Computed values

MACE-MPA-0 (machine-learned potential) predicts that TiIrSi₂ [No. 26] has a formation energy from the elements of -0.53 eV atom⁻¹.

PBE+D3 gives ordered BiSbS₀.₅Te₂.₅ [No. 6] (remark: doubtful: it includes the strain energy of another functional's geometry) a formation energy from the elements of -0.18 eV atom⁻¹.

PBE predicts that beta-Ge3N4 [P63/m] (remark: doubtful: it includes the strain energy of another functional's geometry) has a formation energy from the elements of -0.02 eV atom⁻¹. When Ge3N4 (phase not stated) is measured, the formation enthalpy is -68.2 kJ/mol (298 K).

LDA predicts that ordered SnS₀.₅Se₀.₅ [No. 11] has a formation energy from the elements of -0.45 eV atom⁻¹.

rev-vdW-DF2 gives PdSeO₃ [No. 11] a formation energy from the elements of -0.72 eV atom⁻¹.

r2SCAN gives MoO₃ [No. 191] a formation energy from the elements of -1.96 eV atom⁻¹. As measured, MoO3 (Pnma) has a formation enthalpy of -180 kcal/mol.

r2SCAN gives a nanosheet of Bi₂Sb₄Te₅Se₄ a formation energy from the elements of -0.21 eV atom⁻¹.

SevenNet-l3i5 (machine-learned potential) predicts that SbVSe₄ [No. 74] has a formation energy from the elements of -0.39 eV atom⁻¹.

r2SCAN predicts that LaAuAl₃ [No. 107] (remark: doubtful: it includes the strain energy of another functional's geometry) has a formation energy from the elements of -0.73 eV atom⁻¹.

r2SCAN gives PtPdGe₂ [No. 31] (remark: doubtful: it includes the strain energy of another functional's geometry) a formation energy from the elements of -0.46 eV atom⁻¹.

r2SCAN gives HfTa2Si6 [C222] a formation energy from the elements of -0.47 eV atom⁻¹.

MACE-MPA-0 (machine-learned potential) gives VSnSe₄ [No. 12] (remark: doubtful: it includes the strain energy of another functional's geometry) a formation energy from the elements of -0.43 eV atom⁻¹.

LAK predicts that ordered Ba₀.₅Sr₀.₅TiO₃ [No. 123] (remark: doubtful: it includes the strain energy of another functional's geometry) has a formation energy from the elements of -3.43 eV atom⁻¹.

AM05 predicts that Mo3WGe4Si4 [I4mm] (remark: doubtful: it includes the strain energy of another functional's geometry) has a formation energy from the elements of -0.39 eV atom⁻¹.

PBE gives BaCeO2F2 [R3m] a formation energy from the elements of -3.46 eV atom⁻¹.

PET-MAD-S 1.6 (machine-learned potential) gives HfMoSi [No. 62] a formation energy from the elements of -0.74 eV atom⁻¹.

RPBE predicts that ZnLa₂P₂Te [No. 187] (remark: doubtful: it includes the strain energy of another functional's geometry) has a formation energy from the elements of -1.03 eV atom⁻¹.

optB88-vdW gives ZrTe2 [P-3m1] (remark: doubtful: it includes the strain energy of another functional's geometry) a formation energy from the elements of -0.89 eV atom⁻¹. In experiments on ZrTe2 (P-3m1), the formation enthalpy is -294.1 kJ/mol (powder, 298.15 K, fluorine combustion calorimetry).

r2SCAN gives CdZnPbO4 [Pmma] a formation energy from the elements of -1.27 eV atom⁻¹.

PBEsol predicts that CoNiSi₄ [No. 123] has a formation energy from the elements of -0.54 eV atom⁻¹.

vdW-DF-cx predicts that ordered HfSn₀.₅Si₀.₅O₄ [No. 25] has a formation energy from the elements of -2.59 eV atom⁻¹.

PBEsol predicts that rhombohedral perovskite LaCuO₃ has a formation energy from the elements of -2.10 eV atom⁻¹.

PBE gives Na₂HgO₂ [No. 139] a formation energy from the elements of -1.07 eV atom⁻¹.

PBEsol predicts that ordered Sn₀.₂₅Ge₀.₇₅S₁.₂₅Se₀.₇₅ [No. 8] has a formation energy from the elements of -0.24 eV atom⁻¹.